crystal	symmetry	system	functional	remark	result	measured
MgCd₄ZnTe₆	Cm	+0.5% (001) biaxial strain	r2SCAN meta-GGA	-	m_h* (harmonic average over directions) 0.256 m0	-
CaTi₃O₆	P4/mmm	in the unit cell of BaTi₃O₆	DFT (PBEsol)	-	net magnetic moment μ 0.19 Bohr magnetons per atom	-
Re₃Ir	I4/mmm	+1% (001) biaxial strain	DFT (PBE)	-	density of states N(E) averaged over approximately E_F ± 0.2 eV 0.774 states/eV per atom; mean carrier speed at the Fermi energy 5.539 10⁵ m/s; E(ε) − E(0) 5.412 meV/atom; avg. in-plane stress (+ = tension) 5.592 GPa	-
HfTi3O8	P-4m2	-1% biaxial strain in the (100) plane	DFT (PBEsol)	-	E(ε) − E(0) 2.646 meV/atom; avg. in-plane stress (+ = tension) -3.365 GPa	-
Ti2TaAl3	Pmmm	+3% biaxial strain in the (100) plane	EAM (force field)	doubtful: it relaxed to a cell whose proportions differ from the given one's by over 8%	cell volume per atom 18.4 Å³ per atom	-
Ag₂AlGaSe₄	Aem2	-	DFT (PBE)	-	density 5.059 g/cm^3; average distance from each atom to its closest neighbor 2.458 Å; lattice parameter a 8.479 Å; b 8.375 Å; cell length c 11.62 Å	-
AlTiNbO₆	P4₂nm	+3% strain applied along the [110] axis	MACE-MPA-0 (machine-learned potential)	-	E(ε) − E(0) 9.791 meV/atom; σ_uniaxial (tensile > 0) 9.530 GPa	-
TaNbBi₂	Imm2	-	PW91	-	cell volume per atom 23.7 Å³ per atom	-
Mo₃VS₇Se	P3m1	-	rev-vdW-DF2	-	net magnetic moment μ 0.06 Bohr magnetons per atom	-
Cd₂MnZnSe₄	Cm	in the unit cell of Cd₂MnZnS₄	DFT (PBE)	-	average distance from each atom to its closest neighbor 2.437 Å; mean Se-site bond distance (CN = 4) 2.485 Å	-
Sr4MoFe3O12	P4/mmm	+3% uniaxial strain along [100]	DFT (PBEsol)	-	cell volume per atom 11.6 Å³ per atom	-
Mg₂CdIn₂SiO₈	Cm	+0.8% (001) biaxial strain	PET-OMAD-S (machine-learned potential)	-	E(ε) − E(0) 0.996 meV/atom; avg. in-plane stress (+ = tension) 1.682 GPa	-
3C-SiC	F-43m	-	r2SCAN meta-GGA	-	cell volume per atom 10.3 Å³ per atom	volume = 10.35 Å³/atom (diffraction)
In₃GaSe₄	P3m1	-2% (0001) biaxial strain	PBE+D3(BJ)	-	cell volume per atom 27.4 Å³ per atom	-
RbN₂	I4/mmm	-1.5% (100) biaxial strain	PET-OMat-S (machine-learned potential)	-	E(ε) − E(0) 1.247 meV/atom; avg. in-plane stress (+ = tension) -0.639 GPa	-
PbAl₂HfO₆	P4/mmm	-	SCAN	-	cell volume per atom 10.0 Å³ per atom	-